Computed values

GeSc2S4 (space group I-4m2), (100)-oriented surface, thickness t = 5.2 Å
functional: HSE
valence band maximum below the vacuum level: 5.28 eV

Mg3ZnO4 (space group P4/mmm), (110) surface, 8.5 Å film
functional: HSEsol
valence band maximum below the vacuum level: 5.81 eV

Sb2SSeTe (space group R3m), free-standing 2D crystal, layer count 1
functional: HSE06@PBE
remark: doubtful
valence band maximum below the vacuum level: 5.70 eV

MoSTe (space group R3m), free-standing 2D crystal, layer count 1
functional: HSE06@PBE
remark: doubtful
valence band maximum below the vacuum level: 6.12 eV

Ta2O5 (space group Pmmn), (010)-oriented surface, thickness t = 13.0 Å
functional: vdW-DF
valence band maximum below the vacuum level: 5.43 eV

WS2 (space group P63/mmc), free-standing 2D crystal, 2 monolayers
functional: HSE06@PBE
valence band maximum below the vacuum level: 5.48 eV
measured: WS2 (R3m): ionisation energy 5.74 eV (film, 1 layer)

GaBN2 (space group P3m1), (11-20)-oriented surface, thickness t = 8.6 Å
functional: DFT-LDA
valence band maximum below the vacuum level: 5.51 eV

SnBiSbTe4, free-standing 2D crystal
functional: GGA-PBEsol
valence band maximum below the vacuum level: 5.10 eV

Al4PAs2Sb (space group Cm), (010) surface, 8.1 Å film
functional: GGA-PBEsol
valence band maximum below the vacuum level: 5.32 eV

Bi2OS2, free-standing 2D crystal
functional: WC
valence band maximum below the vacuum level: 5.10 eV

ScYN2, (11-20) thin film, slab thickness of about 8 Å
functional: HSE
valence band maximum below the vacuum level: 3.46 eV

Hf2Pt2Se7S, free-standing 2D crystal
functional: PW91
remark: doubtful
valence band maximum below the vacuum level: 5.49 eV

GaAl3Sb4 (space group R3m), (11-20) surface, 6.6 Å film
functional: GGA-PBE
valence band maximum below the vacuum level: 4.82 eV

hexagonal diamond Si (space group P63/mmc), (0001) surface, 12.7 Å film, hydrogen-capped
functional: HSE
valence band maximum below the vacuum level: 4.94 eV

InN (space group F-43m), (110)-oriented surface, thickness t = 14.3 Å
functional: HSE
valence band maximum below the vacuum level: 5.79 eV

TiWO5 (space group Pmn21), (100) surface, 7.6 Å film
functional: vdW-DF-C09
valence band maximum below the vacuum level: 6.79 eV